Computed values

Within optB88-vdW, Cu$_{2}$H$_{2}$OS [Pm] (-1.6% biaxial strain parallel to (001)) (remark: doubtful: it relaxed to a cell whose proportions differ from the given one's by over 8%) is found to have a volume of 11.3 Å³/atom.
Within HSE06@PBE, rhombohedral NbKO$_{3}$ is found to have a computed electronic band gap of 4.03 eV.
Within DFT-PBE, RuOsAs$_{4}$ [P2/m] (remark: doubtful) is found to have a hole eff. mass (directional harmonic avg.) of 0.847 m_0.
Lu$_{2}$RbCsSe$_{4}$ [P1] was studied in DFT (LDA) (remark: doubtful: it includes the strain energy of another functional's geometry), where its ΔH$_{f}$ equals -1.68 eV per atom.
Measurements on NbScO4 (P2/c) find a band gap of 4.8 eV (monoclinic wolframite-type, powder, UV-vis diffuse reflectance). monoclinic wolframite NbScO$_{4}$ was studied in DFT-PBEsol, where its computed electronic band gap equals 3.53 eV.
ordered Mg$_{0.5}$Zn$_{0.5}$Se [P6$_{3}$mc] was studied in DFT (LDA), where its volume equals 23.8 Å³/atom.
In experiments on CuInTe2 (I-42d), the volume is 29.33 Å³/atom (diffraction). Within DFT-PBE, CuInTe2 [R-3m] is found to have a volume of 25.7 Å³/atom.
Within DFT-PBE, ordered Ta$_{0.5}$Nb$_{0.5}$N [Imm2] (+2.4% biaxial strain parallel to (001)) is found to have an electronic DOS in a window of about ±0.2 eV centered on the Fermi energy of 0.053 states/eV per atom, an E(ε) − E(0) of 27.68 meV/atom and an avg. in-plane stress (+ = tension) of 16.41 GPa.
ordered Ta$_{0.5}$Nb$_{0.5}$P [Cm] was studied in DFT-PBEsol, where its volume equals 15.5 Å³/atom.
In experiments on CdCsSb (P4/nmm), a = 4.888 Å (single crystal, 100 K, single-crystal X-ray diffraction). Within DFT-PBEsol, CdCsSb [P4/nmm] is found to have a volumetric mass density of 5.746 g/cc, a ⟨d$_{NN}$⟩ of 3.217 Å, a length of lattice vector a of 4.896 Å, a c-axis length of 8.852 Å and a mean Cs-site bond distance (CN = 9) of 3.856 Å.
Within DFT-PBE, SmNi2B2 [C2/c, No. 15] is found to have a length of lattice vector a of 8.477 Å, a lattice parameter b of 5.417 Å, a c-axis length of 6.837 Å and a β (conventional cell) of 127.0 deg.
GeSi5 [Pmma] (-1.6% uniaxial strain along [010]) was studied in GFN1-xTB (tight binding), where its hole eff. mass (directional harmonic avg.) equals 0.279 m_0, its E(ε) − E(0) equals 2.195 meV/atom and its uniaxial stress σ (positive in tension) equals -1.975 GPa.
Al$_{2}$Ni [Immm] (-0.8% biaxial strain parallel to (001)) was studied in DFT-r2SCAN (remark: without LO-TO splitting), where its ω$_{max}$(Γ) equals 453 cm^-1.
In the lab, unstrained PbTe (Fm-3m) shows a volume of 33.60 Å³/atom (diffraction). Within optB88-vdW, altaite (PbTe) (+2% [001] uniaxial strain) is found to have a volume of 37.5 Å³/atom.
AlAgSeS [I2$_{1}$2$_{1}$2$_{1}$] was studied in DFT-HSE06, where its computed electronic band gap equals 2.70 eV.
Li7TaO6 [R3] (-1.5% uniaxial strain along [1-100]) was studied in DFT-PBEsol, where its c-axis length equals 14.61 Å, its volumetric mass density equals 4.233 g/cc, its ⟨d$_{NN}$⟩ equals 1.909 Å, its minimum first-shell distance around Ta equals 1.982 Å, its d$_{max}$ from Ta to its first coordination shell equals 2.032 Å and its mean ε$_{trans}$ equals 0.419 %.